First-principles data

| formula | space group | case | functional | ionization potential (IP) [eV] | experiment |
|---|---|---|---|---|---|
| Na3PN2O6 | Imm2 | (010) surface, 5.2 Å film | PBEsol | 5.07 | - |
| Al₅PAs₄ | Imm2, #44 | (100) face, 8.0-Å-thick slab | r2SCAN | 5.74 | - |
| α-germanium selenide | Pnma, #62 | sheet, layer count 2 | RPBE | 4.62 | GeSe (orthorhombic (GeS-type, Pnma)): ionisation energy 5.47 eV (photoemission) |
| Al₅PAs₃Sb | Imm2, #44 | (010) face, 4.1-Å-thick slab | PBE | 5.03 | - |